Computed values

At the PET-OMat-S (machine-learned potential) level, GeSi2O6 [C2] (+3% biaxial strain in the (001) plane) shows a mean atomic volume of 14 Å^3/atom.
At the DFT-PBEsol level, trigonal AlGaCu₂O₄ [P3̄m1, No. 164] (biaxially strained by +2.4% in the (101̄0) plane) shows a mean atomic volume of 11 Å^3/atom.
At the rigid-ion Morse (force field) level, tetragonal ZrSrO₃ (+1.6% uniaxial deformation along [001]) shows a mean atomic volume of 14 Å^3/atom. Experiment gives unstrained ZrSrO3 (Pnma) a volume of 13.79 Å³/atom (diffraction).
At the DFT (LDA) level, trigonal TaPF [P3m1, No. 156] (+1% uniaxial deformation along [11̄00]) shows a mean atomic volume of 15 Å^3/atom.
At the DFT-PBEsol level, orthorhombic NbTaSiGe [Pmm2, No. 25] (P = 6 GPa) shows a mean atomic volume of 16 Å^3/atom.
At the DFT-PBEsol level, monoclinic GaInScN₃ [Cm, No. 8] (biaxially strained by -0.8% in the (100) plane) shows a mean atomic volume of 13 Å^3/atom.
According to DFT-r2SCAN, delafossite TaAgN₂ (biaxially strained by +0.5% in the (112̄0) plane) has a mean atomic volume of 14 Å^3/atom.
At the MACE-MPA-0 (machine-learned potential) level, CuFeP [P-62m] (at 6 GPa) shows a mean atomic volume of 11 Å^3/atom.